{"compound": "trigonal YNi2P2", "space_group": "P-3m1", "method": "PET-OMat-S (machine-learned potential)", "average volume per atom [Å³/atom]": 16}
{"compound": "monoclinic Sr2GaSi", "space_group": "C2", "method": "MACE-MPA-0 (machine-learned potential)", "average volume per atom [Å³/atom]": 29}
{"compound": "chalcopyrite silver gallium sulfide", "system": "under uniaxial strain of +2.4% in the [110] direction", "method": "DFT-HSE06", "average volume per atom [Å³/atom]": 22, "experiment": "unstrained AgGaS2 (I-42d): volume 21.15 Å³/atom (diffraction)"}
{"compound": "YSc3O8", "space_group": "Cm", "system": "-0.8% biaxial strain in the (010) plane", "method": "DFT-PBEsol", "average volume per atom [Å³/atom]": 11}
{"compound": "hexagonal LuAgSn", "space_group": "P6_3mc", "method": "r²SCAN+SOC", "average volume per atom [Å³/atom]": 23}
{"compound": "monoclinic Rb2SnCd2Te4", "space_group": "C2/m", "method": "HSEsol", "average volume per atom [Å³/atom]": 35}
{"compound": "monoclinic SrYAu2Zn2", "space_group": "C2/m", "method": "SG4", "average volume per atom [Å³/atom]": 22}
{"compound": "orthorhombic In2Al3P4As", "space_group": "Imm2", "method": "PET-OMat-S+D3(BJ) (machine-learned potential)", "average volume per atom [Å³/atom]": 23}